Calculated properties

| crystal | symmetry | system | expt. | theory | average volume per atom [Å³/atom] |
|---|---|---|---|---|---|
| hexagonal SrNiO3 | P63/mmc | - | - | DFT (PBEsol) | 12 |
| tetragonal Li3Pt2H12 | P-4m2 | - | - | DFT (r2SCAN) | 8 |
| tetragonal V4W3Os5 | P4/mmm | - | - | DFT (r2SCAN) | 14 |
| MnFeBO4 | Pnma | - | - | hybrid DFT (HSE06) | 9 |
| Cs2CrSiN4 | F-43m | - | - | r²SCAN+rVV10 | 16 |
| SbF3 | Ama2 | - | volume 16.76 Å³/atom (diffraction) | r²SCAN+rVV10 | 16 |
| Si3B2N6 | P31m | - | - | DFT (PBE) | 9 |
| MgMoTeO6 | P21212 | - | volume 13.12 Å³/atom (296 K, diffraction) | r²SCAN+rVV10 | 13 |
| orthorhombic Cs3Ag2Au | Immm | - | - | DFT (PBE) | 56 |
| rhombohedral Cs4MgSb2 | R-3m | - | - | DFT (PBE) | 58 |
| CsSbClF3 | I-42m | - | volume 23.79 Å³/atom (diffraction) | r²SCAN+rVV10 | 23 |
| rhombohedral RbZnP3O9 | R3 | - | - | DFT (r2SCAN) | 16 |
| tetragonal KMgAlH6 | I4/mmm | - | - | DFT (r2SCAN) | 12 |
| triclinic YSb(BO3)2 | P-1 | spin polarization neglected | - | DFT (PBE) | 13 |
| rhombohedral Fe3Rh2 | R-3m | - | - | DFT (r2SCAN) | 13 |
| tetragonal Ra2OsO5 | P4/mmm | - | - | DFT (r2SCAN) | 18 |